Q: What does PBEsol give for an Ir1 Mn2 Si1(110) slab in F-43m, no. 216 (film thickness 4.1 Å)?
A: The calculated Eg is 0.00 eV.

Task: estimate the PBEsol result for the (110) surface of Ti3Ru2 in P4/mmm (8.6 Å film).
Answer: calculated Eg 0.00 eV

Task: estimate the HSE06 result for Al5 Co6 Ta1 in Cmmm, no. 65.
Answer: calculated Eg 0.00 eV

Task: estimate the r2SCAN result for the (110) surface of ScAuAg in I4mm (9.9 Å film).
Answer: calculated Eg 0.00 eV

Task: estimate the HSE06 result for Al4 Pt1 Rh3 in P4/mmm, no. 123.
Answer: calculated Eg 0.00 eV

Task: estimate the PBEsol result for a slab model of the (100) surface of Ca1 Cu1 Ru1 Si2 (ca. 8 Å thick).
Answer: calculated Eg 0.00 eV

Task: estimate the LDA result for ordered Cs2SeTe0.5S1.5 in P1, no. 1.
Answer: calculated Eg 0.71 eV

Q: What does HSE06 give for a B4 Mn1 Nb1 Ta1(010) slab in Imm2, no. 44 (film thickness 6.4 Å)?
A: The calculated Eg is 0.00 eV.

Task: estimate the HISS result for the (11-20) surface of ZrTa2NbN4 in P-6m2 (6.0 Å film).
Answer: calculated Eg 0.00 eV

Task: estimate the HSE06 result for Se3 Y2 in Fddd, no. 70.
Answer: calculated Eg 2.16 eV

Task: estimate the HSE03 result for an Al2 Cu1 Ni2(11-20) slab in R3m, no. 160 (film thickness 6.7 Å).
Answer: calculated Eg 0.00 eV

Task: estimate the PBEsol result for ordered Sn0.2Ge0.8Te in Cm, no. 8.
Answer: calculated Eg 0.29 eV

Task: estimate the HSE06 result for an ordered Ba0.5Sr1.5Zn(110) slab in C2/m, no. 12 (film thickness 4.3 Å).
Answer: calculated Eg 0.00 eV

Q: What does vdW-DF3-opt1 give for the (101) surface of Ba5Sr4Mg in P4/mmm (12.9 Å film)?
A: The calculated Eg is 0.00 eV.

Q: What does PBEsol give for ordered Sr0.75Ca0.25Au2Al in Imm2, no. 44?
A: The calculated Eg is 0.00 eV.

Q: What does revTPSS give for the (001) surface of TiSiO4 in P-421m (17.1 Å film)?
A: The calculated Eg is 1.76 eV.

Task: estimate the HSE06 result for Ti4CrGa3 in I4/mmm.
Answer: calculated Eg 0.00 eV

Q: What does HSEsol give for the (001) surface of K2Pd3Te4 in Fmmm (20.2 Å film)?
A: The calculated Eg is 0.93 eV.

Q: What does TASK give for an Au2 La2 Ni1(001) slab in C2/m, no. 12 (film thickness 10.5 Å)?
A: The calculated Eg is 0.00 eV.

Q: What does r2SCAN give for an Ag1 In1 S2(100) slab in Pna21, no. 33 (film thickness 10.5 Å)?
A: The calculated Eg is 1.22 eV.
Experiment gives bulk Ag1 In1 S2 (Pna21) a band gap of 1.98 eV (300 K, polarized electroreflectance).

Q: What does r2SCAN give for a half-Heusler MgCuSb(110) slab (film thickness 8.7 Å)?
A: The calculated Eg is 0.00 eV.

Task: estimate the HSE06 result for C1 La6 N2 in P-1, no. 2.
Answer: calculated Eg 0.00 eV

Q: What does HSE06 give for a Ge1 Mg1 N2(110) slab in I-42d, no. 122 (film thickness 10.0 Å)?
A: The calculated Eg is 3.15 eV.
Experiment gives Ge1 Mg1 N2 (Pna21) a band gap of 4.28 eV (film, optical transmittance).

Task: estimate the v2-sregTM result for an ordered SrMg0.5Zn0.5(11-20) slab in R3m, no. 160 (film thickness 4.7 Å).
Answer: calculated Eg 0.00 eV